Formula  Space group  System  Functional  Remark  Result  lab value
In₂AlN₃  I4̄m2  -  PET-MAD-S 1.6 (machine-learned potential)  -  isotropic average of the lattice thermal conductivity tensor at 300 K 76.65 W m-1 K-1; lattice thermal conductivity perpendicular to the c axis at 300 K 88.07 W m-1 K-1; direction-averaged lattice contribution to the thermal conductivity at 300 K with every element isotopically pure 77.31 W m-1 K-1  -
PbF₂  Fm3̄m  -  GLLB-SC  -  electron band mass 0.74 mₑ  -
wurtzite BP  P6₃mc  +1.6% equibiaxial strain in (112̄0)  PBE0@PBE  -  calculated Eg^dir 4.065 eV  BP (F-43m): smallest direct gap = 4.25 eV (film, photo- and electroreflectance)
B1 TaC  -  -  PW91  -  formation enthalpy -0.66 eV atom⁻¹  formation enthalpy = -144.7 kJ/mol (298 K)
2H-Ag  -  +2% strain applied along the [11̄00] axis  DFT-PBEsol  -  wavenumber of the lowest-lying optical phonon at the Brillouin zone centre (negative if imaginary) 70.64 1/cm; λe-ph 0.144; 300 K electron mean free path 43.48 nm  unstrained Ag (Fm-3m): electron–phonon coupling constant = 0.13 (recommended thermodynamic lambda)
LiI  Fm-3m  -0.75% biaxial strain in the (001) plane  PBE+D3  doubtful  electron band mass 0.52 mₑ  -
cubic Rb₂S  -  +2.25% strain applied along the [001] axis  DFT-PBEsol  -  volume 37.6 Å³/atom  unstrained Rb2S (Fm-3m): volume = 37.31 Å³/atom (diffraction)
Nb₂TaCN₂  P3m1  -  DFT-PBEsol  -  volume 10.8 Å³/atom  -
Ni₃Si  Pm3̄m  -  DFT-r2SCAN  -  mean magnitude of the group velocity on the Fermi surface 1.714 10⁵ m/s; intraband plasma frequency ωp (isotropic average) 1.972 eV; product of resistivity and electron mean free path, averaged over directions 22.73 10⁻¹⁶ Ω m²  -
AgAl  P3̄m1  -  PET-OMAD-S (machine-learned potential)  -  volume 16.3 Å³/atom  AgAl (R-3m): volume = 17.18 Å³/atom (diffraction)
TiNbWAl₅  P4/mmm  -  DFT-r2SCAN  -  volumetric mass density 6.046 g/cm³; mean distance to the closest neighbouring atom 2.770 Å; unit-cell edge length a 3.917 Å; unit-cell parameter c 8.225 Å; average of the 12 shortest interatomic distances from the W site 2.815 Å  -
Zr₂TaHfN₄  P6̄m2  -  DFT-PBEsol  without LO-TO splitting  highest-frequency Γ mode without LO–TO splitting 663 1/cm  -
α-Ti  P6₃/mmc  +1.6% equibiaxial strain in (0001)  DFT-PBEsol  -  unit-cell edge length a 2.949 Å; unit-cell parameter c 4.525 Å; volumetric mass density 4.665 g/cm³; mean distance to the closest neighbouring atom 2.832 Å; min. Ti–1NN distance 2.832 Å; maximum first-shell bond length around titanium 2.949 Å  unstrained Ti (P63/mmc): density = 4540 kg/m³ (at STP); unstrained Ti (α, P63/mmc): a = 2.95 Å (298 K)
WRuRhAl  P4mm  -  r2SCAN+rVV10  -  electronic DOS in a window of about ±0.2 eV centered on the Fermi energy 0.577 states/eV per atom; mean magnitude of the group velocity on the Fermi surface 5.367 10⁵ m/s  -
CdCl2-type CdBr₂  -  +4.5% strain applied along the [112̄0] axis  PET-OMat-S+D3(BJ) (machine-learned potential)  -  volume 29.8 Å³/atom  -
rock-salt CaS  Fm-3m  at 4 GPa  DFT (LDA)  -  static relative permittivity 10.7  CaS (Fm-3m) at ambient pressure: static permittivity = 9.3
bcc Nb  -  at a pressure of 1.5 GPa  DFT-PBEsol  -  electronic DOS in a window of about ±0.2 eV centered on the Fermi energy 1.479 states/eV per atom; mean magnitude of the group velocity on the Fermi surface 5.747 10⁵ m/s  -
hexagonal WC  P6̄m2  -  DFT-PBEsol  -  electronic DOS in a window of about ±0.2 eV centered on the Fermi energy 0.145 states/eV per atom; Hill shear modulus 295.3 GPa; Young's modulus E in the Hill approximation 714.4 GPa; elastic constant C11 736.1 GPa; elastic constant C12 244.7 GPa; elastic constant C13 190.0 GPa  shear modulus = 270 GPa (ceramic, typical value), Young's modulus = 710 GPa, C11 = 720 GPa (single crystal), C12 = 254 GPa (single crystal), C13 = 267 GPa (single crystal)
Ge2SiC  P-4m2  +1.5% biaxial strain in the (001) plane  r2SCAN+rVV10  -  volume 16.7 Å³/atom  -
NaCl-type CsI  -  -  HSE06@PBE  -  calculated bandgap 4.93 eV  CsI (Pm-3m): band gap = 6.14 eV (at 9 K, by three-photon spectroscopy, on a single crystal)
ScGaN₂  R3̄m  -0.5% equibiaxial strain in (0001)  DFT-PBEsol  -  bulk modulus K 227 GPa  -
shandite-type Ni₃Sn₂S₂  -  -2.4% strain applied along the [0001] axis  DFT-r2SCAN  -  electronic DOS in a window of about ±0.2 eV centered on the Fermi energy 0.407 states/eV per atom; energy relative to the unstrained structure 4.483 meV per atom; uniaxial stress (+ tensile, − compressive) -3.758 GPa  -
In₂AlSb₃  Imm2  -  DFT-PBEsol  doubtful: the gap is so narrow that the bands may be inverted  electron band mass 0.02 mₑ  -
TiRu₂Al  P4/mmm  -  DFT-PBEsol  -  calculated bandgap 0.00 eV  -